Calculated properties

DFT (PBE) predicts that an In_Si center in zinc silicon nitride [P3m1] (under -0.75% of biaxial strain in the (0001) plane (on the ordered crystal's own axes), 11.1% In) (remark: doubtful) has a total spin moment per cell of 0.321 μB and a maximum site-projected spin moment of 0.024 μB.

DFT (PBEsol) predicts that hexagonal close-packed yttrium (remark: doubtful) has a mean magnitude of the group velocity on the Fermi surface of 2.655 10⁵ m/s.

DFT (PBEsol) gives AgCu2Sn [Pmn21] a mean density of states in a window of roughly ±0.2 eV centred on E_F of 0.286 states/eV per atom.

DFT-LDA predicts that an isolated sheet of rhombohedral chromic bromide (2 layers) has a maximum site-projected spin moment of 2.776 μB.

DFT (PBEsol) gives the (100) surface of costibite CoSbS [Pmn21] (3.6 Å film) a surface energy γ of 0.9 J m-2.

DFT-LDA predicts that a V_C (q = 0) center in Ti3CN2 [P21/m] (24-atom cell) has a mean outward displacement of first-shell atoms from the defect site of 0.074 Å and a largest displacement of a host atom of 0.082 Å.

optB88-vdW gives a (0001) film of NbSi2 (about 9 Å thick, with Mo for the outermost Nb) a work function Φ of 4.6 eV.

DFT (PBEsol) gives Rb2CdCl4 [I4/mmm] a unit-cell parameter a of 5.179 Å, a lattice parameter c of 16.00 Å, a density of 3.289 g/cm³, a mean nearest-neighbour (NN) spacing of 2.757 Å and an average Cl nearest-neighbor distance of 2.579 Å. In the lab, it shows a = 5.195, c = 16.13 Å (single crystal, 295 K, single-crystal X-ray diffraction).

DFT (PBE) predicts that RbK5F6 [C2/m] (remark: doubtful) has a hole eff. mass (directional harmonic avg.) of 3.347 mₑ.

DFT-LDA predicts that a S_Sb center (next to 3 Ga and 1 In) in CuPt-ordered In0.5Ga0.5Sb (1 in 14) has a substitutional energy of 0.1 eV.

DFT (PBE) gives a P_Se center in NaCl-type yttrium monoselenide (12.5% P) a mean density of states in a window of roughly ±0.4 eV centred on E_F of 0.425 states/eV per atom.

DFT (PBEsol) predicts that Pb3CdSe2Te2 [C2/m] has an average volume per atom of 29 Å^3/atom.

DFT (PBE) gives ordered In0.6Al0.2Ga0.2As(010) surface [Cm] (6.3 Å film) (remark: doubtful: it includes the strain energy of another functional's geometry) a surface energy γ of 0.5 J m-2.

PBE+D3(BJ) gives an isolated sheet of In4Ga2TeSe5 [Cm] (1 layer) a formation energy of -0.4 eV per atom.

r²SCAN+rVV10 predicts that a neutral Cl vacancy (2-fold site) in HfCl4 [P-1] (30-atom cell) has a total spin moment per cell of 1 μB and a maximum site-projected spin moment of 0.306 μB.

HSE06@PBE predicts that alpha-cristobalite SiO2 [P41212] has a calculated band gap E_g of 7.3 eV. Measurements on SiO2 (phase not stated) find a band gap of 9.0 eV (indirect).